According to MACE-MPA-0 (machine-learned potential), TaIr2 (Cmmm) has a volume of 15.4 Å³ per atom. According to PET-OMat-S (machine-learned potential), GaNi8Pt2 (C2/m) has a volume of 12.0 Å³ per atom. At the LDA level, 4H-CdBr2 shows a volume of 27.4 Å³ per atom. At the r²SCAN level, Sc2NS (P63/mmc) shows a volume of 14.4 Å³ per atom. According to GGA-PBEsol, Sr2GeNAs (P21/m) has a volume of 23.0 Å³ per atom. At the r²SCAN level, NbPt2 (I4/mmm) shows a volume of 16.2 Å³ per atom. As measured, NbPt2 (Immm) has a volume of 15.60 Å³/atom (diffraction). At the HSE06 level, HfBi2FeO6 (P21/c) shows a volume of 13.1 Å³ per atom. According to r²SCAN, ordered Nb2Se1.5S1.5 (Pm) has a volume of 19.5 Å³ per atom. According to PET-OMAD-S (machine-learned potential), Pd15NbHf2Si3 (Cmmm) has a volume of 15.2 Å³ per atom. At the r²SCAN level, Cd6K3Rb3As4P2 (C2/m) shows a volume of 30.3 Å³ per atom. According to HSE06+D3, Bi2CaS4 (R-3m) has a volume of 25.5 Å³ per atom. According to HSE06, BaSr2TeS2 (Cc) has a volume of 32.7 Å³ per atom. At the HSE06 level, Cu2MgSiS4 (I-42m) shows a volume of 18.9 Å³ per atom. In experiments on Cu2MgSiS4 (Pmn21), the volume is 18.83 Å³/atom (293 K, diffraction). At the r²SCAN level, In3Te (P4/mmm) shows a volume of 28.8 Å³ per atom. According to PET-OMat-S+D3(BJ) (machine-learned potential), AuK5Cl4 (C2/m) has a volume of 31.9 Å³ per atom. According to r²SCAN, rhombohedral BiBaO3 (R-3) has a volume of 16.6 Å³ per atom. Measurements on it find a volume of 16.52 Å³/atom (diffraction). At the MACE-MPA-0 (machine-learned potential) level, MgSeO3 (Pnma) shows a volume of 11.9 Å³ per atom. At the MACE-MPA-0 (machine-learned potential) level, Ti2ZrN3 (P-62c) shows a volume of 11.6 Å³ per atom. At the GGA-PBEsol level, Nb3S (Pm-3n) shows a volume of 15.6 Å³ per atom. According to GGA-PBEsol, SrPd2GaSn (P4/nmm) has a volume of 21.2 Å³ per atom. According to PET-OMat-S+D3(BJ) (machine-learned potential), PtZr4HfS12 (C2/m) has a volume of 21.3 Å³ per atom. According to MACE-MPA-0 (machine-learned potential), Ca2Sn2TeSeO12 (C2) has a volume of 13.6 Å³ per atom. According to r²SCAN, Ru2LaGeN (Cmcm) has a volume of 16.3 Å³ per atom. At the HSE06 level, HfTaGa (Ima2) shows a volume of 18.1 Å³ per atom.